Computed values

compound & space group & system & observed & functional & mean atomic volume [Å^3/atom] \\
\hline
3R-CuCNS & - & -0.8% uniaxial strain parallel to [11$\bar{2}$0] & unstrained CuCNS (Pbca): volume = 16.53 Å³/atom (diffraction) & r2SCAN meta-GGA & 16.9 \\
TiTaAl & P6$_3$/mmc, #194 & - & - & WC & 16.4 \\
Al$_2$Te$_3$ & I4$_1$md, #109 & - & - & DFT (PBEsol) & 34.4 \\
In$_2$Ga$_5$PSb$_6$ & R3m, #160 & pressurized to 1.5 GPa & - & PET-OMAD-S (machine-learned potential) & 28.1 \\